First-principles data

[r2SCAN+D3(BJ)-ATM] Ga₂Al₂PAs₃ in P-4m2, no. 115, +0.5% (001) biaxial strain: theoretical band gap E_g = 1.59 eV
[PBE0@PBE] GaAl₂N₃ in P3m1, no. 156, -1% (0001) biaxial strain: theoretical band gap E_g = 4.79 eV [lab value: GaAl2N3 (alloy, P63mc): band gap 4.87 eV (film, optical transmittance and reflectance)]
[rSCAN] Ga₂AlAs₃ in I-4m2, no. 119: theoretical band gap E_g = 1.32 eV
[PBE0] BN in F-43m: theoretical band gap E_g = 6.62 eV [lab value: band gap 6.1 eV (zinc blende, indirect)]
[HSE06@PBE] monoclinic hafnia in P2₁/c, no. 14: theoretical band gap E_g = 5.88 eV [lab value: band gap 5.7 eV (monoclinic)]
[SCAN] AlN in F-43m: theoretical band gap E_g = 3.94 eV [lab value: band gap 5.4 eV (zincblende, 0 K)]
[PBE0@PBE] Li₄YTaO₆ in C2, no. 5, +0.8% strain applied along the [100] axis: theoretical band gap E_g = 6.59 eV
[DFT (PBEsol)] ordered W₀.₇₅Mo₀.₂₅O₃ in Amm2, no. 38, -2% strain applied along the [100] axis: theoretical band gap E_g = 0.31 eV
[DFT (PBE)] AuBr, sheet, +1% biaxial strain in its plane: theoretical band gap E_g = 2.13 eV
[DFT (PBE)] magnetite (Fe3O4) in Fd-3m, +1.6% biaxial strain in the (001) plane: theoretical band gap E_g = 0.00 eV
[r2SCAN0] wurtzite cadmium selenide: theoretical band gap E_g = 2.42 eV [lab value: band gap 1.74 eV (hexagonal)]
[r2SCAN meta-GGA] MgZnHf₂O₆ in R3, no. 146, under 6 GPa: theoretical band gap E_g = 5.24 eV